Simulation summary

When Ca6Ge8SbO24 in P1 is calculated with HSE06, the volume is 12 Å³ per atom.
We ran rev-vdW-DF2 on AgGa6Br6Cl5 in P1, #1 and found that its volume is 29 Å³ per atom.
We ran r²SCAN on MgZr4N5 in I4/m and found that its volume is 12 Å³ per atom.
When Pt8PTe7 in R3m is calculated with r²SCAN, the volume is 23 Å³ per atom.
Experiment gives ZnGeN2 (Pna21) a volume of 11.40 Å³/atom (diffraction). We ran HSE06 on chalcopyrite ZnGeN2 and found that its volume is 11 Å³ per atom.
As measured, CrSi2 (P6422) has a volume of 12.02 Å³/atom (diffraction). We ran r²SCAN on CrSi2 in Cccm (no spin) and found that its volume is 12 Å³ per atom.
We ran r²SCAN on CaY6TcSi8O28 in P1, #1 and found that its volume is 13 Å³ per atom.
We ran HSEsol on Mg8Cd7PbSn16P32 in P-4, #81 and found that its volume is 25 Å³ per atom.
When MoAs2S in P-1 is calculated with r²SCAN, the volume is 20 Å³ per atom.
When KTl3F4 in P4/nmm, #129 is calculated with r2SCAN+rVV10, the volume is 20 Å³ per atom.
When TiSn3 in P42/mnm, #136 is calculated with r²SCAN, the volume is 25 Å³ per atom.
When NaLiLa4Co2Zn2B2 in P4mm is calculated with r2SCAN+rVV10, the volume is 22 Å³ per atom.
When Hf2ReIr in Amm2 is calculated with r²SCAN, the volume is 18 Å³ per atom.
We ran HSE06 on Al2WO6 in P42/mnm, #136 and found that its volume is 10 Å³ per atom.
When MgCdSiS4 in I-4 is calculated with r2SCAN+rVV10, the volume is 22 Å³ per atom.
Measurements on CdCO3 (R-3c) find a volume of 11.39 Å³/atom (diffraction). When otavite (CdCO3) in R-3c is calculated with r²SCAN, the volume is 12 Å³ per atom.